Calculated properties

ordered Cs₀.₅Rb₀.₅MnBr₃ (No. 15) | r2SCAN+U+rVV10 | net magnetic moment: 0.00 μB per atom
CdFr₂Se₂ (No. 72) | r2SCAN+rVV10 | energy above hull: 0.0 meV/atom | density: 6.05 g/cm³ | formation energy with spin-orbit coupling: -1.175 eV/atom
Mg₆SeS₅ (No. 12) | r²SCAN | shear modulus: 55.1 GPa | Young's modulus: 134 GPa | Poisson ratio: 0.21 | density: 2.95 g/cm³ | hydrostatic bulk modulus: 77.0 GPa | universal anisotropy index: 0.02
CaFrP (No. 129) | r2SCAN+rVV10 | hole mass (in the ab plane): 4.3 m_e | hole mass (along c): 0.61 m_e
Li5CrBr4Cl4 (Cmmm) | r2SCAN+U | largest spin moment within a sphere: 2.82 μB
Al₃Ga₂Sr₂Ba (No. 194) | r²SCAN | field gradient Vzz (Al): 0.76 ×10²¹ V/m² | field gradient's asymmetry (Al): 0.05 | quadrupole coupling size (Al): 2.69 MHz | highest NQR line (Al): 0.807 MHz
CuBa₂N₂ (No. 139) | r²SCAN | interband ε2 (3 eV): 2.4 | interband ε2 (5 eV): 3.6
Li2CaTa2O7 (Cmcm) | r²SCAN | mean Bader charge (Li): 0.90 e | mean Bader charge (Ca): 1.63 e | mean Bader charge (Ta): 3.03 e | mean Bader charge (O): -1.36 e
SnSO₄ (No. 2) | r2SCAN+rVV10 | bulk over shear modulus: 1.94 | longitudinal sound speed: 3.37 km/s | transverse sound speed: 1.87 km/s | mean sound speed: 2.08 km/s | Debye temperature: 255 K | minimum lattice thermal conductivity: 0.67 W/(m K)
Cu₂CaO₂ (No. 141) | HSE06 | calculated least direct gap: 2.75 eV | calculated band gap with spin-orbit coupling: 2.73 eV
Co₂YAsN (No. 63) | r²SCAN | formation energy: -0.78 eV per atom
C₁₄H₁₃Ag₂NO₅P₂ (No. 2) | r2SCAN+rVV10 | volume: 10.8 Å³ per atom
WP₅O₁₅ (No. 11) | HSE06 | sizes of the largest moments within atomic spheres (W): 0.42 μB
K₂Cu(SO₄)₂·6H₂O (No. 14) | r²SCAN | volume: 10.4 Å³ per atom [measured: volume 10.56 Å³/atom (diffraction)]
C₁₈H₈O₂S₂ (No. 14) | r2SCAN+rVV10 shifted to the HSE06 gap | calculated onset above band gap: 0.38 eV | onset of direct absorption at 10 per μm: 2.27 eV | direct absorption at 589 nm: 0.00 per μm | efficiency of an ideal solar cell 0.5 μm thick by direct absorption: 14.8 %
Ba2MoN3 (P-1) | r²SCAN | elastic constant (C45): -0.5 GPa | elastic constant (C46): -0.4 GPa | elastic constant (C56): -4.1 GPa